MoIBr2 (Cmcm) by r2SCAN+U+rVV10 => V/N 32.8 Å^3/atom
CuAgGdI5 (P-1) by DFT (r2SCAN) => V/N 37.2 Å^3/atom
Co4Y2Ba2O11 (P4/mmm) by DFT (r2SCAN) => V/N 11.9 Å^3/atom
CsS (Immm) by DFT (r2SCAN) => V/N 43.1 Å^3/atom [lab value: volume = 43.97 Å³/atom (diffraction)]